Simulation summary

Zr2Ta3Os3Ir2 (space group Immm, no. 71) / DFT (PBE) / enthalpy of formation -0.54 eV/atom
NaY2InSe4 (space group P2/c, no. 13) / r2SCAN+rVV10 / ρ_calc 4.88 g/cm^3 / cohesive energy Ec 4.64 eV/atom
Na3ZnMnO5 (space group P21, no. 4) / DFT (r2SCAN) / enthalpy of formation -1.76 eV/atom
Li3Co2GaO6 (space group P-3m1, no. 164) / r2SCAN+U / mean atomic volume 8.2 Å^3/atom
RbAgHfTe3 (space group Cmcm, no. 63) / r2SCAN+rVV10 / mean atomic volume 31.1 Å^3/atom [measured: RbAgHfTe3 (P21/m): volume = 31.51 Å³/atom (diffraction)]
Ba4Zr5O14 (space group Cmmm, no. 65) / DFT (r2SCAN) / enthalpy of formation -3.58 eV/atom
NaSrO(OH) (space group P4/nmm) / r2SCAN+rVV10 / net magnetic moment μ 0.00 μB per atom
Rh2MnSb (space group I4/mmm, no. 139) / DFT (PBE) / net magnetic moment μ 1.06 μB per atom
LaIrAl2Si (space group I4mm) / DFT (r2SCAN) / calculated Eg 0.00 eV
Co3V3O8 (space group R-3m) / DFT (r2SCAN) / ρ_calc 5.35 g/cm^3 / decomposition energy ΔEd (compound minus competing phases) 7 meV per atom / cohesive energy Ec 5.67 eV/atom
LiYPt2P2 (space group P-3m1, no. 164) / DFT (r2SCAN) / modulus of elasticity in shear 45 GPa / E-modulus 122 GPa
Ba3U4O13 (space group I4/mmm, no. 139) / DFT (r2SCAN) / mean atomic volume 16.0 Å^3/atom
elpasolite K2LiScF6 / evGW0 / calculated Eg 12.43 eV
LiTiCl4 (space group I-4m2) / r2SCAN+rVV10 / enthalpy of formation -1.96 eV/atom
Mo2O3 (space group Pbcn) / r2SCAN+U / maximum atomic magnetic moment μ_max 1.69 μB / magnetisation μ0M 0.00 T
KAuSe (space group Cmcm, no. 63) / DFT (PBE) / ρ_calc 5.38 g/cm^3 / decomposition energy ΔEd (compound minus competing phases) -40 meV per atom / cohesive energy Ec 2.93 eV/atom